According to DFT (LDA), VPt3Se6Te2 (space group P3m1, no. 156) (+2% uniaxial strain along [11-20]) has a net magnetic moment μ of 0.1 μ_B/atom.
According to OFR2, Mn2RuSn (space group F-43m) (spins parallel) has a net magnetic moment μ of 1.8 μ_B/atom.
According to hybrid DFT (HSE06), Mn2SiGe (space group P21) (+0.8% biaxial strain in the (001) plane) has a net magnetic moment μ of 1.2 μ_B/atom. In experiments on unstrained MnSi0.5Ge0.5 (alloy, B20 cubic chiral, P213), the saturation moment per atom is 0.5 μB (high-field magnetization).
According to DFT (LDA), Cr2Se2ClI (space group Pmm2, no. 25) has a net magnetic moment μ of 1.0 μ_B/atom.
At the r²SCAN+SOC level, Ac2CrAlO6 (actinium chromium aluminum oxide) (space group P4/mmm, no. 123) (remark: not the ground state) shows a net magnetic moment μ of 0.3 μ_B/atom.
At the HISS level, Cd2MnPN4 (space group Amm2, no. 38) (on the lattice of Zn2MnPN4) shows a net magnetic moment μ of 0.0 μ_B/atom.
According to rev-vdW-DF2, Ta3Mn8Hg (space group P3m1) has a net magnetic moment μ of 0.1 μ_B/atom.
According to HSE12s, SrCrF6 (strontium chromium fluoride) (space group Fm-3m, no. 225) has a net magnetic moment μ of 0.2 μ_B/atom.
At the hybrid DFT (HSE06) level, lithium nitridoferrate(II) (space group Immm, no. 71) (remark: doubtful: this method may have relaxed the cell to another structure than the given one) shows a net magnetic moment μ of 0.3 μ_B/atom.
At the hybrid DFT (HSE06) level, HoY2O4I (space group P4/mmm, no. 123) (on the lattice of HoBi2O4I) shows a net magnetic moment μ of 0.5 μ_B/atom.
At the rev-vdW-DF2+SOC level, intermetallic Mn2NiAl3 (space group P4/mmm, no. 123) shows a net magnetic moment μ of 0.8 μ_B/atom.
At the hybrid DFT (HSE06) level, MnFeZn4 (space group Immm) (+3.38% shear strain between [100] and [001]) shows a net magnetic moment μ of 1.1 μ_B/atom.